| Compound | Symmetry | System | measured | Functional | Remark | Calculated bandgap [eV] |
|---|---|---|---|---|---|---|
| Si2GeSn | P3m1, trigonal | (11-20) face, hydrogen-terminated film, 4.1 Å thick | - | HSEsol | - | 3.5 |
| NaLiTaNbS6 | R3, rhombohedral | - | - | PBE0@PBE | - | 2.5 |
| CdI2-type PtSe2 | - | ultrathin sheet, thickness of 2 layers | PtSe2 (1T trilayer, P-3m1): band gap = 0.0 eV (few layers, film, 3 layers, 20 K, scanning tunneling spectroscopy) | MS2 | - | 0.4 |
| In6As5Sb | Cm, monoclinic | (010) face, slab thickness = 6.5 Å | - | RPBE+D3 | - | 0.3 |
| orthorhombic GeSe | - | ultrathin sheet, thickness of 3 layers | GeSe (Pnma): band gap = 1.26 eV (nanostructure, 4 layers, diffuse reflectance) | HSE06@PBE | - | 1.3 |
| rock-salt GaN | Fm-3m | - | GaN (P63mc): band gap = 3.39 eV (bulk) | GW (G0W0@PBEsol) | - | 1.6 |
| Cs2PdBr4 | P4/mmm | - | - | HSE06 | - | 2.9 |
| AuScSSe | P3m1 | sheet, 3 layers | - | HSE06 | doubtful: the run may have ended in a false, metastable or unconverged electronic or spin state | 0.2 |
| Sb2S3 | - | sheet | - | rSCAN | - | 1.4 |
| LaCuOSe | P4/nmm, tetragonal | (100) face, slab thickness = 6.1 Å | bulk LaCuOSe (ZrCuSiAs type, P4/nmm): band gap = 2.8 eV | rVV10 | - | 0.8 |
| Cs2TiBrI5 | I4mm, tetragonal | - | - | optB88-vdW | - | 0.7 |
| Mg3STe2 | P-3m1, trigonal | (11-20) face, slab thickness = 8.0 Å | - | HSE06 | - | 1.9 |